{"formula": "SiC", "sg": "P-4m2", "xc": "MS-B86bl", "DOS within ~0.2 eV of EF [states/eV per atom]": 0.204}
{"formula": "ReWS2Se2", "sg": "P3m1", "xc": "r2SCAN+D3(BJ)", "DOS within ~0.2 eV of EF [states/eV per atom]": 0.612}
{"formula": "Hf2S", "sg": "P63/mmc", "case": "sheared by +2.25% between the [0001] and [11-20] axes", "xc": "HSE06", "computed E_gap [eV]": 0.00}
{"formula": "Ti2ZrN3", "sg": "I4/mmm", "case": "-2.25% strain applied along the [110] axis", "xc": "PET-OMAD-S (machine-learned potential)", "strain energy per atom [meV per atom]": 9.131, "tension-positive uniaxial stress [GPa]": -13.26}
{"formula": "ScB12", "sg": "Fm-3m", "case": "under an applied pressure of 1.5 GPa", "xc": "r²SCAN", "DOS within ~0.4 eV of EF [states/eV per atom]": 0.076}
{"formula": "TaKF6", "sg": "R-3m", "xc": "OFR2", "remark": "doubtful", "electron effective mass [m_0]": 6.29}
{"formula": "Nb2HfP", "sg": "Cmcm", "case": "(001)-plane biaxial strain: +3%", "xc": "r²SCAN", "V/N [Å³/atom]": 18.0}
{"formula": "Zr2TiCN2", "sg": "P3m1", "xc": "r²SCAN", "V/N [Å³/atom]": 11.6}
{"formula": "PdSi2", "sg": "I4/mmm", "xc": "HSE06", "remark": "doubtful: it includes the strain energy of another functional's geometry", "formation energy [eV/atom]": 0.02}
{"formula": "perovskite BiSrO3", "case": "(010)-plane biaxial strain: -1.5%", "xc": "PET-OMAD-S (machine-learned potential)", "V/N [Å³/atom]": 15.1, "experimental value": "unstrained BiSrO3 (P21/c): volume = 15.38 Å³/atom (diffraction)"}
{"formula": "Mg3Cu4Sn", "sg": "I4/mmm", "xc": "PBEsol", "remark": "without LO-TO splitting", "highest-frequency Γ mode without LO–TO splitting [cm-1]": 298}
{"formula": "o-MAX AlMo2TiC2", "xc": "r²SCAN", "DOS within ~0.4 eV of EF [states/eV per atom]": 0.429, "Hill shear modulus [GPa]": 140.6, "isotropic Young's modulus in the Voigt–Reuss–Hill (VRH) scheme [GPa]": 351.2, "stiffness matrix element C11 [GPa]": 410.5, "stiffness matrix element C12 [GPa]": 158.8, "stiffness matrix element C13 [GPa]": 141.7}